Simulation summary

| Crystal | Space group | Case | Theory | Remark | Result | measured |
|---|---|---|---|---|---|---|
| CdYAuGa | F-43m | - | HSE | - | lowest zone-center optical phonon frequency (negative if imaginary) 87.04 cm⁻¹ | - |
| ordered AlSe0.5S0.5 | P2/m | - | HSE | - | ρ_calc 2.728 g/cm^3; mean NN distance 2.341 Å; a-axis lattice constant 5.775 Å; b lattice parameter 3.725 Å; cell length c 9.341 Å; β (conventional cell) 91.54 deg | - |
| Ga4P2AsSb | P3m1 | +1% uniaxial strain along [1-100] | GFN1-xTB (tight binding) | without LO-TO splitting | highest-frequency Γ mode without LO–TO splitting 332 cm⁻¹ | - |
| ScOBr | C2/m | - | HSE06+D3(BJ) | - | heat of formation -3.10 eV/atom | - |
| BaMg3O4 | Pm-3m | - | LDA | doubtful: it includes the strain energy of another functional's geometry | ΔE_mix vs. Fm-3m MgO and Fm-3m BaO 688.9 meV per atom | - |
| Ta6Cr2MoCo3 | Immm | - | AM05 | - | electronic density of states near the Fermi level (within about 0.4 eV) 0.789 states/eV per atom; spin polarisation of the electronic states near the Fermi level 17.03 %; largest on-site spin moment 0.952 μ_B | - |
| GaN (gallium nitride) | P4_2/mnm | - | PET-OMAD-S (machine-learned potential) | without LO-TO splitting | highest-frequency Γ mode without LO–TO splitting 716 cm⁻¹ | GaN (F-43m): highest zone-centre phonon = 552 cm⁻¹ |
| rock salt barium telluride | - | - | r²SCAN | - | average lattice thermal conductivity at room temperature 8.681 W/m-K; mean phonon thermal conductivity κph at room temperature, excluding phonon-isotope scattering 8.992 W/m-K | - |
| YGaAl3N5 | Imm2 | - | r²SCAN | - | ρ_calc 4.304 g/cm^3; mean NN distance 1.950 Å; a-axis lattice constant 3.229 Å; b lattice parameter 3.229 Å; cell length c 22.91 Å; average distance from the Y site to its 4 nearest neighbors 2.205 Å | - |
| ordered MgS0.25Te0.75 | Amm2 | - | r²SCAN | - | V/N 30.7 Å³ per atom | - |
| Ca3Y | Pm-3m | - | GGA-PBEsol | - | calculated band gap 0.00 eV | - |
| Ca2NF (calcium nitride fluoride) | Fd-3m | - | HSE | - | VRH shear modulus G 46.58 GPa; E_Hill 115.3 GPa; second-order elastic constant C11 116.5 GPa; second-order elastic constant C12 51.85 GPa; second-order elastic constant C44 59.53 GPa; highest Γ-point phonon frequency of the simulation cell 542.5 cm⁻¹ | - |
| Rb2PbZnF6 | Fm-3m | - | HSE | - | calculated lowest direct bandgap 6.295 eV | - |
| HfTi2Se6 | P-31m | - | r2SCAN+rVV10 | - | electronic density of states near the Fermi level (within about 0.4 eV) 0.250 states/eV per atom | - |
| LiC2Se2 | C2/m | - | r²SCAN | - | calculated band gap 0.65 eV | - |
| Rb3YCl6 | R-3 | with the lattice vectors of Rb3LaCl6 | HISS | - | calculated band gap 6.99 eV | - |
| EuZnSi | P6_3/mmc | - | HISS | - | calculated band gap 0.00 eV | - |
| NiSn | P6_3/mmc | -0.75% uniaxial deformation along [0001] | OFR2 | - | electronic density of states near the Fermi level (within about 0.2 eV) 0.505 states/eV per atom; average Fermi velocity 7.213 10⁵ m/s; strain energy 0.427 meV per atom; uniaxial stress (tension positive) -1.146 GPa | - |
| LaAuOSe | P4/nmm | - | SevenNet-l3i5 (machine-learned potential) | - | lowest zone-center optical phonon frequency (negative if imaginary) -66.64 cm⁻¹ | - |
| HgCu4 | I4/m | - | HSE | - | electronic density of states near the Fermi level (within about 0.2 eV) 0.227 states/eV per atom | - |
| orthorhombic Sb2Se3 | Pnma | -1% uniaxial strain along [001] | rVV10 | without LO-TO splitting | highest-frequency Γ mode without LO–TO splitting 205 cm⁻¹ | Sb2Se3 (Pnma): highest zone-centre phonon = 213 cm⁻¹ (at 300 K, by Raman spectroscopy, on a single crystal) |
| MnGa2Se4 | I-42m | - | MGGAC | - | calculated band gap 1.87 eV | MnGa2Se4 (I-4): band gap = 2.5 eV (single crystal, 298 K, optical absorption edge) |
| W2IrNiCu2Al2 | P-4m2 | - | PET-OMat-S (machine-learned potential) | doubtful: it relaxed to a cell whose proportions differ from the given one's by over 8% | VRH shear modulus G 45.11 GPa; E_Hill 125.7 GPa; second-order elastic constant C11 248.3 GPa; second-order elastic constant C12 142.6 GPa; second-order elastic constant C13 193.0 GPa; second-order elastic constant C33 229.5 GPa | - |
| AgAsO3 | R-3 | - | evGW0@r2SCAN | - | calculated band gap 2.46 eV | - |